Computed values

formula; space group; experimental value; theory; result
GaMn2Ni9; No. 123; -; DFT-r2SCAN; "site moments (Mn) 3.53 μB; site moments (Ga) -0.04 μB"
CeEuN2; R-3m; -; DFT-r2SCAN; "site moments (Ce) 0.22 μB; site moments (Eu) 6.53 μB; site moments (N) -0.11 μB"
Cl6HgPuTl2; No. 146; -; r2SCAN+rVV10; site moments (Pu) 3.86 μB
Co2HfNi; No. 123; -; DFT-r2SCAN; "site moments (Hf) -0.22 μB; site moments (Co) 1.28 μB; site moments (Ni) -0.04 μB"
Cl6Tl2U; No. 12; -; r2SCAN+U; site moments (U) 1.88 μB
Br6FeMnRb2; No. 12; -; r2SCAN+U+rVV10; "site moments (Mn) 4.50 μB; site moments (Fe) -3.59 μB"
MnCu5Sn2; P4/mmm; -; DFT-r2SCAN; site moments (Mn) 3.85 μB
MnSnZr; No. 194; -; DFT-r2SCAN; "site moments (Zr) -0.26 μB; site moments (Mn) 3.74 μB"
CoCr2Fe3O24P6; No. 146; -; r2SCAN+U; site moments (Co) -3.02 μB
WMnAs2; Pmn21; -; DFT-r2SCAN; "site moments (W) -0.09 μB; site moments (Mn) 3.36 μB"
Cu2FePd3; No. 65; -; DFT-r2SCAN; site moments (Fe) 3.47 μB
Mn3Na3NiS8; No. 166; -; DFT-r2SCAN; site moments (Ni) -0.78 μB
Br6NpSnTl; No. 163; -; r2SCAN+rVV10; site moments (Np) 3.76 μB
FeNi9Ti2; No. 123; -; DFT-r2SCAN; "site moments (Ti) -0.05 μB; site moments (Fe) 3.30 μB"
BaCrCuF7; No. 9; -; r2SCAN+U; "site moments (Cu) -0.80 μB; site moments (Cr) 2.36 μB"
La8FeSn2; C2/m; -; DFT-r2SCAN; site moments (Fe) 1.57 μB
Br9Cs3Cu2Mn; No. 164; -; r2SCAN+U+rVV10; "site moments (Cu) -0.43 μB; site moments (Mn) 4.38 μB"
C10H10MnN4O10; No. 14; -; r2SCAN+rVV10; site moments (Mn) 4.26 μB
γ′-NNi4; -; -; DFT-r2SCAN; site moments (N) 0.07 μB
CrCs2Cu2Te4; No. 12; -; r2SCAN+rVV10; site moments (Cr) 3.20 μB
Au2Hf; No. 139; -; DFT-r2SCAN; site moments (Hf) 0.09 μB
Ag5Cl8Mn; No. 82; -; r2SCAN+U+rVV10; site moments (Mn) 4.45 μB
HgI6In2Pa; No. 146; -; r2SCAN+rVV10; site moments (Pa) 1.04 μB
Cl6Cu2Fr2K; No. 12; -; r2SCAN+rVV10; site moments (Cu) 0.34 μB
Fe6Si6Ti; No. 191; -; DFT-r2SCAN; site moments (Ti) 0.25 μB
Fe8IrNb3; No. 160; -; DFT-r2SCAN; site moments (Ir) 0.58 μB
C16H8MnN10O4; P21/c; -; r2SCAN+rVV10; site moments (Mn) 4.20 μB
BaSr7Fe8O24; Pm-3m; -; r2SCAN+U; site moments (Fe) 3.50 μB
honeycomb layered Co2Na3O6Sb; -; ordered moment = 1.79 μB (for Co, 1.5 K, neutron powder diffraction); r2SCAN+U; site moments (Co) 2.62 μB
O12Pd3Rh4Sr; No. 204; -; DFT-r2SCAN; "site moments (Pd) 0.08 μB; site moments (Rh) 0.20 μB; site moments (O) 0.07 μB"
Ga3IrY2; No. 194; -; DFT-r2SCAN; "site moments (Y) 0.08 μB; site moments (Ir) -0.04 μB"
Ir3NiO6; No. 10; -; r2SCAN+U; site moments (Ni) 1.67 μB